Calculated properties

Crystal & Symmetry & Theory & Remark & Result & measured \\
\hline
Cu(111)-supported Cu3Pd overlayer (applied strain +1.5%, 400 °C, 100 Pa) & - & RPBE & - & minimum exchange energy with the second layer 0.13 eV; O + H reaction barrier 0.85 eV & - \\
KSi2H & P3m1 & r²SCAN+rVV10 & - & theoretical density 2.03 g/cm^3; formation energy with respect to competing phases 11 meV per atom; cohesion energy 3.37 eV/atom & - \\
alpha-CsCl & Pm-3m & r²SCAN & - & calculated direct gap Eg^dir 5.91 eV & band gap = 8.3 eV (CsCl type, mostly low-temperature values) \\
Ge in Si(001) (strain −1%, Δμ_Te = −0.65 eV) & - & VASP (PBE) & - & surface energy per unit area 0.848 J m-2; average surface stress -1.24 N/m; absolute chemical potential offset from the nearest phase boundary 0.37 eV; energy change on segregation -0.145 eV & - \\
GeSi:Ga (15% Si, N_Ga = 10^19.8 cm⁻³, T_growth = 575 °C) & - & our DFT code (r²SCAN) & an upper limit & common logarithm of the compensating charge per cubic centimetre 12 & - \\
BaNb2O6 & Pbam & HSE06 & - & calculated direct gap Eg^dir 4.63 eV & BaNb2O6 (C2221): band gap = 3.84 eV (powder, diffuse reflectance) \\
zinc-doped AlSb with a dopant concentration of 10^19.3 cm⁻³, annealed at 400 °C after growth at 800 °C, an anion share of 0.9 and a hydrogen partial pressure of 10^−1 bar & - & VASP (PBEsol with hybrid band edges) & in holes, at the solubility limit & log10 of the doping limit in cm⁻³ 19.93 & - \\
LaCuC (201) surface & C2/m & r²SCAN & - & vacuum work function 2.75 eV & - \\